Simulation summary

Task: estimate the PBEsol result for ordered Hg0.8Cd0.2Se (space group #119).
Answer: mean atomic volume 28.7 A^3/atom

Task: estimate the r²SCAN+rVV10 result for Ag2BeS4Sn (space group #121).
Answer: mean atomic volume 20.8 A^3/atom

Task: estimate the r²SCAN+rVV10 result for Ge3Sr (space group #139).
Answer: mean atomic volume 22.4 A^3/atom

Task: estimate the r²SCAN+rVV10 result for InO3Sb (space group #148).
Answer: mean atomic volume 17.1 A^3/atom

Task: estimate the r2SCAN result for EuO (space group #225).
Answer: mean atomic volume 16.1 A^3/atom
In experiments on it, the volume is 17.01 Å³/atom (diffraction).

Q: What does r²SCAN+rVV10 give for AsH2Rb (space group #59)?
A: The mean atomic volume is 23.6 A^3/atom.

Q: What does r2SCAN give for Fe13Ge2 (space group #2)?
A: The mean atomic volume is 11.9 A^3/atom.

Task: estimate the r2SCAN result for Ru2IrO6 (space group P321).
Answer: mean atomic volume 10.4 A^3/atom